Calculated properties

Calculations on Ta<sub>2</sub>O<sub>5</sub> in Pmmn, no. 59 (-2% biaxial strain in the (001) plane) with TM yield a volume of 13.6 Å³ per atom. Experimentally, unstrained Ta2O5 (Pmmm) has a volume of 12.73 Å³/atom (diffraction).

Calculations on NiAg<sub>5</sub> in Cmmm, no. 65 (+1.5% biaxial strain in the (001) plane, other dimensions held) with EAM (force field) yield a lowest optical phonon at the zone centre (negative if imaginary) of 84.09 cm⁻¹.

With DFT (r2SCAN), we obtain for Ga<sub>2</sub>Al<sub>3</sub>P<sub>3</sub>As<sub>2</sub> in R3m, no. 160 (+1% biaxial strain in the (0001) plane, other dimensions held) an energy relative to the unstrained cell of 2.733 meV/atom and a mean in-plane stress, positive in tension of 2.004 GPa.

With DFT (r2SCAN), we obtain for TiCrRu₅Ir in Amm2 (at a pressure of 16 GPa) a lowest optical phonon at the zone centre (negative if imaginary) of 111.5 cm⁻¹.

Calculations on TaNbCo<sub>4</sub>Al<sub>6</sub> in I4/mmm, no. 139 (-0.5% biaxial strain in the (100) plane) with BEEF-vdW yield a volume of 13.2 Å³ per atom.

Calculations on ordered Ga<sub>0.5</sub>Al<sub>0.5</sub>N in P4/nmm, no. 129 with PBEsol on HSE06 bands with spin–orbit coupling yield an electron mobility at 300 K (mean over directions) of 525.3 cm²/(V s), an electron mobility at 300 K (in the basal plane) of 559.5 cm²/(V s), an electron mobility at 300 K (along c) of 456.7 cm²/(V s), an electron mobility at 300 K (in the strained plane, on average) of 559.5 cm²/(V s), an electron mobility at 300 K (normal to the strained plane) of 456.7 cm²/(V s) and a hole mobility at 300 K (mean over directions) of 131.8 cm²/(V s). Experiment gives Ga0.5Al0.5N (alloy, P63mc) an electron mobility of 74 cm²/(V s) (film, 4.4e+18 carriers per cm³, n-type, Si-In co-doped) and an electron mobility of 33.6 cm²/(V s) (film, doped, 1.4e+18 carriers per cm³, 295 K, Hall mobility, van der Pauw Hall effect). Experiment gives Ga0.5Al0.5N (alloy, wurtzite, P63mc) a hole mobility of 2.7 cm²/(V s) (film, 2.2e+17 carriers per cm³, p-type, Mg-doped, on AlN/sapphire template).

With WC, we obtain for MoSi<sub>5</sub>Sn<sub>6</sub> in P3m1, no. 156 a density of states within about 0.4 eV of the Fermi level of 0.264 states/eV per atom, a spin polarisation near the Fermi level of 17.07 % and a largest spin moment on one atom of 1.706 μB.

With DFT (LDA), we obtain for LiVTe<sub>2</sub> in P6<sub>3</sub>/mmc, no. 194 (+2% biaxial strain in the (0001) plane, other dimensions held) (remark: without LO-TO splitting) a highest zone-center phonon of 324 cm⁻¹.

Calculations on Sr2TaNbF14 in Pm with r²SCAN+D3(BJ)-ATM yield a mean electronic relative permittivity of 2.446 and a long-wavelength refractive index (mean over directions) of 1.564.

With DFT (PBEsol), we obtain for SrInGaSe<sub>4</sub> in I222, no. 23 a hole mass (harmonic mean over directions) of 0.713 m_e, a shear modulus (Hill average) of 18.98 GPa, a Young's modulus (Hill average) of 47.53 GPa, a highest zone-centre vibration of the computed cell of 260.0 cm⁻¹, an energy of mixing from SrIn2Se4 and SrGa2Se4 in the I422 structure of 2.724 meV/atom and a Poisson's ratio (Hill average) of 0.252.

With SevenNet-l3i5 (machine-learned potential), we obtain for PbTe in P6<sub>3</sub>/mmc, no. 194 (+0.8% uniaxial strain along [11-20]) an energy relative to the unstrained cell of 0.237 meV/atom and a uniaxial stress, positive in tension of 0.269 GPa.

With DFT (PBEsol), we obtain for ordered Mg<sub>0.5</sub>Cd<sub>0.5</sub>S in I-42d, no. 122 a highest zone-centre vibration of the computed cell of 346.8 cm⁻¹.

Calculations on K<sub>2</sub>PtP<sub>2</sub> in Cmcm, no. 63 with optPBE-vdW (remark: without LO-TO splitting) yield a highest zone-center phonon of 470 cm⁻¹.

With MACE-MPA-0 (machine-learned potential), we obtain for WNi<sub>2</sub>Ag in P4/mmm, no. 123 a lowest optical phonon at the zone centre (negative if imaginary) of 81.16 cm⁻¹.

With DFT (r2SCAN), we obtain for Cs<sub>2</sub>PbCl<sub>2</sub>At<sub>2</sub> in I4/mmm, no. 139 (-2% uniaxial strain along [110]) (remark: without LO-TO splitting) a highest zone-center phonon of 124 cm⁻¹.

With BEEF-vdW, we obtain for Sr<sub>2</sub>Li<sub>2</sub>HfSe<sub>5</sub> in C2/m, no. 12 a formation energy of -1.62 eV per atom.